{"compound": "MgZn2S2Se(100) surface", "space_group": "I-4m2", "system": "film thickness 6.0 Å", "method": "DFT-PBE", "γ_surf [J/m^2]": 0.46}
{"compound": "PdNiAu2(110) surface", "space_group": "P4/mmm", "system": "film thickness 6.2 Å", "method": "RPBE", "remark": "doubtful: it includes the strain energy of another functional's geometry", "γ_surf [J/m^2]": 1.26}
{"compound": "CaCdF4(100) surface", "space_group": "Pmmn", "system": "film thickness 3.9 Å", "method": "DFT-PBE", "γ_surf [J/m^2]": 0.45}
{"compound": "WMoAl10", "space_group": "P312", "system": "Zn atom occupying an Al lattice site (site 2 of 5), 1 of 30 replaced", "method": "DFT-r2SCAN", "lattice parameter a [Å]": 4.870, "lattice constant c [Å]": 8.811, "mean dopant–neighbour distance over the 12 closest atoms [Å]": 2.773, "ΔV/V (per-atom volumes) [%]": -0.026}
{"compound": "InGaB2P2Sb2", "space_group": "P3m1", "system": "Si atom occupying an In lattice site (site 2 of 2), 25% Si-doped", "method": "DFT (LDA)", "remark": "doubtful", "total spin moment per cell [μB]": 0.117, "maximum spin magnetic moment on a single atom [μB]": 0.012}
{"compound": "HfSiO4", "space_group": "I41/amd", "system": "As substituting for O, 1 in 24", "observed": "undoped HfSiO4 (amorphous): band gap 6.0 eV", "method": "DFT-PBE", "calculated largest energy gap near the Fermi level [eV]": 2.028, "calculated E_gap (HOMO-LUMO) [eV]": 0.524}
{"compound": "hafnium titanate(100) surface", "space_group": "Pmn21", "system": "film thickness 7.8 Å", "method": "HSEsol", "E_vac − E_VBM [eV]": 8.55}
{"compound": "sulfur trioxide", "space_group": "R-3c", "observed": "SO3 (Pna21): volume 14.34 Å³/atom (diffraction)", "method": "PET-MAD-S 1.6 (machine-learned potential)", "atomic volume [A^3/atom]": 7.6}
{"compound": "Ti2GaSi", "system": "(010) slab, thickness t ≈ 10 Å (ordered-cell indices), Al substitution at the outermost Ga sites", "method": "DFT-PBE", "mean density of states in a window of roughly ±0.2 eV centred on EF [states/eV per atom]": 0.898, "electron spin polarization in an energy window around EF [%]": -6.06, "maximum spin magnetic moment on a single atom [μB]": 0.572}
{"compound": "tetragonal sodium borohydride", "space_group": "P42/nmc", "observed": "NaBH4 (Fm-3m): formation enthalpy -191.84 kJ/mol (single crystal, 298.15 K, solution calorimetry)", "method": "PET-OMat-S (machine-learned potential)", "E_f [eV/atom]": -0.35}
{"compound": "cubic barium chloride", "system": "K atom occupying a Ba lattice site, 25% K-doped", "method": "DFT-r2SCAN", "lattice parameter a [Å]": 7.342, "mean dopant–neighbour distance over the 8 closest atoms [Å]": 3.223, "ΔV/V (per-atom volumes) [%]": 0.327}
{"compound": "Ga5AlP5As", "space_group": "Pm", "method": "DFT-PBE", "remark": "doubtful: it includes the strain energy of another functional's geometry", "E_f [eV/atom]": -0.40}
{"compound": "In6AlP3Sb4", "space_group": "Cm", "system": "Si substituting for In (site 4 of 6), 1 in 18", "method": "DFT-PBEsol", "lattice parameter a [Å]": 7.551, "unit-cell edge length b [Å]": 4.383, "lattice constant c [Å]": 25.03, "mean dopant–neighbour distance over the 4 closest atoms [Å]": 2.431, "ΔV/V (per-atom volumes) [%]": -0.931}
{"compound": "H2MnO2", "space_group": "C2/m", "system": "neutral H self-interstitial, 30-atom host supercell", "method": "HSEsol", "remark": "doubtful", "total spin moment per cell [μB]": 0.249, "maximum spin magnetic moment on a single atom [μB]": 4.595}
{"compound": "InAlPAs", "space_group": "P3m1", "system": "(11-20) surface, 8.2 Å film", "method": "PBE+D3(BJ)", "E_vac − E_CBM [eV]": 3.79}
{"compound": "β-silicon nitride", "space_group": "P63/m", "observed": "formation enthalpy -828 kJ/mol (powder, 298.15 K, fluorine combustion calorimetry)", "method": "MACE-MPA-0 (machine-learned potential)", "E_f [eV/atom]": -1.17}
{"compound": "WN2", "space_group": "Fd-3m", "system": "O substituting for N, 1 in 16", "method": "DFT-PBE", "calculated E_gap (HOMO-LUMO) [eV]": 0.000}
{"compound": "AgAlSSe(010) surface", "space_group": "Cc", "system": "film thickness 4.1 Å", "method": "DFT (LDA)", "E_vac − E_VBM [eV]": 6.32}
{"compound": "FeNiB2", "space_group": "P21/m", "system": "(010) surface, 6.0 Å film", "method": "DFT-PBEsol", "remark": "doubtful", "avg. NN distance rNN [Å]": 1.910, "height difference between the highest and lowest nuclei in the film [Å]": 4.434, "minimum atomic pair distance r_min [Å]": 1.754}
{"compound": "InGaSe2", "space_group": "P3m1", "system": "two-dimensional (2D) nanosheet, 2-layer-thick film", "method": "DFT (LDA)", "E_vac − E_CBM [eV]": 4.72}
{"compound": "ZrSnGeSiO8", "space_group": "Pm", "method": "DFT-r2SCAN", "lattice parameter a [Å]": 4.525, "unit-cell edge length b [Å]": 3.025, "lattice constant c [Å]": 9.212, "angle β between the conventional lattice vectors a and c [degrees]": 90.58}
{"compound": "Y2PtZn", "space_group": "P4/mmm", "method": "DFT (LDA)", "mean density of states in a window of roughly ±0.2 eV centred on EF [states/eV per atom]": 0.600, "average band velocity magnitude at EF [10⁵ m/s]": 4.517}
{"compound": "La2Al3Ru", "space_group": "R-3m", "method": "PET-OMat-S (machine-learned potential)", "E_f [eV/atom]": -0.46}
{"compound": "zinc-blende GaBi", "space_group": "F-43m", "system": "(110) surface, 9.0 Å film", "method": "vdW-DF-cx", "E_vac − E_CBM [eV]": 3.81}